First-principles data

Calculations on ZrSn2S4Se2 in Cm with MGGAC yield a calculated VBM–CBM gap of 1.3 eV.

With v2-sregTM, we obtain for LaGaSn in P6/mmm a mean density of states in a window of roughly ±0.2 eV centred on E_F of 0.340 states/eV per atom.

Calculations on C29H23OP in Cc, No. 9 (at 0.5 GPa) with r2SCAN+D3(BJ) yield a mean atomic volume of 10 A^3/atom. Experiment gives C29H23OP (Cc) at ambient pressure a volume of 10.57 Å³/atom (273 K, diffraction).

Calculations on the Co-Ni-Ag-Cu compound CoNiAgCu in Pmm2, No. 25 (+0.5% uniaxial strain along [001]) with r2SCAN yield a mean density of states in a window of roughly ±0.2 eV centred on E_F of 0.674 states/eV per atom, an average electron speed at the Fermi level of 3.847 10⁵ m/s, a spin polarisation near the Fermi level of -58.47 %, a maximum local spin moment of 2.090 μ_B, a M_orb for the most magnetic atomic species of 0.095 μ_B and a strain-induced change in total energy of 0.194 meV/atom.